Au<sub>2</sub>Rh<sub>2</sub>Sr<sub>4</sub>CN (space group I4/mmm)
functional: HISS+SOC
calculated band-gap energy: 0.00 eV

InRuSc (space group I4mm), (110) facet, 7.1 Å thick
functional: r2SCAN
calculated band-gap energy: 0.00 eV

AlCaSiH (space group P3m1), (11-20) facet, 8.2 Å thick
functional: HSE06
calculated band-gap energy: 1.05 eV

Ag2HgSiS4 (space group I-42m)
functional: evGW0@r2SCAN
calculated band-gap energy: 1.64 eV

Nb2W2Mo3 (space group C2/m), (001) surface, 14.1 Å film
functional: r2SCAN
calculated band-gap energy: 0.00 eV

Ga<sub>2</sub>Si<sub>2</sub>O<sub>7</sub> (space group C2/m), (110) facet, 4.8 Å thick
functional: HISS
calculated band-gap energy: 5.99 eV

Y3NiZn2Al3 (space group P-62m), (10-10) surface, 18.0 Å film
functional: PBEsol
calculated band-gap energy: 0.00 eV

TiNbPdZn (space group P4mm), (110) surface, 7.9 Å film
functional: vdW-DF-cx
calculated band-gap energy: 0.00 eV

CaS<sub>2</sub>O<sub>6</sub> (space group R3)
functional: HSE06+D3
calculated band-gap energy: 7.27 eV

GaCu<sub>2</sub>BaS<sub>4</sub> (space group I-42m), (100) facet, 12.7 Å thick
functional: HSE06
calculated band-gap energy: 0.00 eV

HgNa<sub>2</sub>K<sub>2</sub>As<sub>2</sub> (space group R-3m), (11-20) facet, 13.3 Å thick
functional: HSE06
calculated band-gap energy: 1.02 eV

germanium diselenide (space group Fdd2)
functional: HSE06
calculated band-gap energy: 2.41 eV
lab value: GeSe2 (amorphous): optical gap = 2.2 eV (optical absorption)

titanium monotelluride (space group Pnma), (110) facet, 9.7 Å thick
functional: r2SCAN
calculated band-gap energy: 0.00 eV

B5PAs3Sb (space group R3m), (11-20) surface, 6.8 Å film
functional: HSE06
calculated band-gap energy: 1.14 eV

Ni<sub>4</sub>Nb (space group Imma), (001) facet, 18.3 Å thick
functional: r2SCAN
calculated band-gap energy: 0.00 eV

LaRb<sub>3</sub>Cl<sub>6</sub> (space group C2/m)
functional: HSE06
calculated band-gap energy: 6.31 eV

Al<sub>2</sub>SSe<sub>2</sub> (space group Imm2), (110) facet, 10.8 Å thick
functional: HSE06
calculated band-gap energy: 3.27 eV

CuLi<sub>4</sub>NBr<sub>2</sub> (space group Immm), (100) facet, 3.6 Å thick
functional: WC
calculated band-gap energy: 1.82 eV

MgCaS<sub>2</sub> (space group Cmcm), (001) facet, 16.4 Å thick
functional: HISS
calculated band-gap energy: 4.64 eV

MnBiO4 (space group I41/amd), (110) surface, 7.7 Å film
functional: HISS
calculated band-gap energy: 0.00 eV

Mo<sub>2</sub>VZr<sub>3</sub>Ge<sub>4</sub> (space group Amm2)
functional: LAK
calculated band-gap energy: 0.00 eV

IrTiGe (space group P-6m2)
functional: HSEsol
calculated band-gap energy: 0.00 eV
lab value: IrTiGe (Pnma): band gap = 0 eV (a metal, no gap)

Cd<sub>2</sub>SSe (space group I-42d), (110) facet, 4.2 Å thick
functional: PBEsol
calculated band-gap energy: 1.99 eV

CdZnSi<sub>2</sub>As<sub>4</sub> (space group I-4)
functional: DD-RSH-CAM
calculated band-gap energy: 1.57 eV